- half-Heusler CuMgBi [F-43m]: r2SCAN lowest optical phonon at the zone centre (negative if imaginary) 143.1 cm⁻¹
- B4N2PAs [R3m], -0.5% uniaxial strain along [0001]: HSE06 theoretical band gap 0.69 eV
- Ag2SiS3 [Cc]: r2SCANh theoretical smallest direct gap 2.463 eV
- Pd3MoSe5 [R3]: optB86b-vdW (remark: doubtful: it includes the strain energy of another functional's geometry) formation energy -0.09 eV/atom
- MgZn3Se2Te2 [Pm]: AM05 formation energy -0.56 eV/atom
- Zr2Co [I4/mmm]: HSE06 formation energy -0.33 eV/atom [experimental value: Zr2Co (I4/mcm): formation enthalpy -79.3 kJ/mol (by direct synthesis calorimetry)]
- ScI3 [R-3], -1.5% biaxial strain in the (0001) plane: HSE06+D3 theoretical band gap 3.06 eV
- In2Ga2As3P [R3m]: PBEsol volume 25.0 Å³/atom
- Mg2SiS4 [Fd-3m]: PBEsol theoretical band gap 1.18 eV
- Na5BrI4 [I4/mmm]: LDA electron effective mass 0.27 m_e
- monoclinic HfO2 [P21/c]: HSE06 theoretical smallest direct gap 5.771 eV [experimental value: smallest direct gap 5.61 eV (monoclinic, powder, 300 K, diffuse reflectance)]
- Mg2YSi2 [P4/mmm]: PBEsol lowest optical phonon at the zone centre (negative if imaginary) 147.3 cm⁻¹
- HfPtSi [F-43m], at 10 GPa: PBEsol (remark: without LO-TO splitting) highest zone-center phonon 291 cm-1
- Nb2S [P4/nmm], +3% uniaxial strain along [110]: HSE06+D3(BJ) lowest optical phonon at the zone centre (negative if imaginary) -65.84 cm⁻¹
- CuAu-ordered GaAlN2 [P-4m2], at 12 GPa: LDA hole mass (harmonic mean over directions) 0.575 m_e
- Ag2ZnSiSeS3 [P1]: PBEsol volume 20.9 Å³/atom
- HfGa7 [Fm-3m]: PET-OMat-S (machine-learned potential) lowest optical phonon at the zone centre (negative if imaginary) -31.40 cm⁻¹
- In2GaAlSb4 [Amm2]: LDA shear modulus (Hill average) 26.33 GPa, Young's modulus (Hill average) 67.26 GPa, Poisson's ratio (Hill average) 0.277, Vickers hardness (empirical estimate) 3.975 GPa, longitudinal speed of sound in a polycrystal 3.950 km/s, transverse speed of sound in a polycrystal 2.192 km/s
- Al2InGaN4 [Amm2]: HSE12s+SOC lowest optical phonon at the zone centre (negative if imaginary) 120.1 cm⁻¹
- SiS2 [P3221], at 4.5 GPa: HSE06 theoretical band gap 3.17 eV
- Al4RhNi [I422]: HSE12s lowest optical phonon at the zone centre (negative if imaginary) 142.9 cm⁻¹
- TlCdInCl6 [P312]: r2SCAN lowest optical phonon at the zone centre (negative if imaginary) 34.74 cm⁻¹
- Hf3ZrS8 [P2/m]: HSE12 theoretical band gap 1.60 eV
- BaTiAs2O8 [C2/m]: PBEsol theoretical smallest direct gap 2.479 eV